DFT results

Q: What does GGA-PBEsol give for Al<sub>6</sub>AsIn<sub>2</sub>N<sub>4</sub>Sb<sub>3</sub> in Cm?
A: The electronic density of states near the Fermi level (within about 0.4 eV) is 0.181 states/eV per atom.

Q: What does MS0 give for Co<sub>5</sub>Ga in Cmmm (spins ferromagnetic)?
A: The electronic density of states near the Fermi level (within about 0.4 eV) is 0.610 states/eV per atom, the spin polarization near E<sub>F</sub> is -11.52 % and the largest local magnetic moment (spin contribution) is 1.561 μB.

Q: What does GGA-PBEsol give for Nb6Cr5Ni in Immm (-3.6% uniaxial strain along [001], other dimensions held)?
A: The electronic density of states near the Fermi level (within about 0.4 eV) is 0.905 states/eV per atom, the total energy per atom referenced to zero strain is 18.64 meV/atom and the stress along the uniaxial loading direction (positive for tension) is -12.19 GPa.

When unstrained Mo3Ni2O8 (hexagonal, polar honeycomb M2Mo3O8 type, P63mc) is measured, the ordered moment is 1.47 μB (single crystal, for Ni, 2 K, single-crystal neutron diffraction).
Q: What does GGA-PBEsol give for Mo<sub>3</sub>Ni<sub>2</sub>O<sub>8</sub> in P6<sub>3</sub>mc (+1% biaxial strain in the (0001) plane) (remark: doubtful: this method may have relaxed the cell to another structure than the given one)?
A: The electronic density of states near the Fermi level (within about 0.4 eV) is 0.416 states/eV per atom, the spin polarization near E<sub>F</sub> is -33.84 %, the largest local magnetic moment (spin contribution) is 1.455 μB, the total energy per atom referenced to zero strain is 2.349 meV/atom and the mean biaxial stress (tension positive) is 3.496 GPa.

Q: What does PBEsol+D3(BJ) give for C18H10F2N2O4 in P-1 (at 1 GPa)?
A: The electronic density of states near the Fermi level (within about 0.4 eV) is 0.083 states/eV per atom.

Q: What does rVV10 give for C<sub>12</sub>H<sub>12</sub>I<sub>4</sub>CuN<sub>2</sub> in P-1 (remark: doubtful: a missing or small moment may come from starting with too little spin, or none)?
A: The electronic density of states near the Fermi level (within about 0.4 eV) is 0.119 states/eV per atom.

Q: What does r²SCAN give for BeTl2PbTe4 in Fmm2?
A: The electronic density of states near the Fermi level (within about 0.4 eV) is 0.352 states/eV per atom.

Task: estimate the HSE result for FeIrZn<sub>4</sub> in C2/m.
Answer: electronic density of states near the Fermi level (within about 0.4 eV) 0.168 states/eV per atom and largest local magnetic moment (spin contribution) 3.346 μB

Task: estimate the GGA-PBEsol result for AuBa<sub>6</sub>Ni in P-31c (+0.75% shear strain between [1-100] and [0001]).
Answer: electronic density of states near the Fermi level (within about 0.4 eV) 0.920 states/eV per atom, total energy per atom referenced to zero strain 0.067 meV/atom and stress in shear 0.061 GPa

Task: estimate the r²SCAN result for simple cubic As (remark: doubtful).
Answer: electronic density of states near the Fermi level (within about 0.4 eV) 0.246 states/eV per atom

Q: What does OFR2 give for NbTa<sub>2</sub>Te<sub>8</sub>W in Pmm2?
A: The electronic density of states near the Fermi level (within about 0.4 eV) is 0.603 states/eV per atom.

Task: estimate the N12 result for Ta4WSSe9 in R3m.
Answer: electronic density of states near the Fermi level (within about 0.4 eV) 0.530 states/eV per atom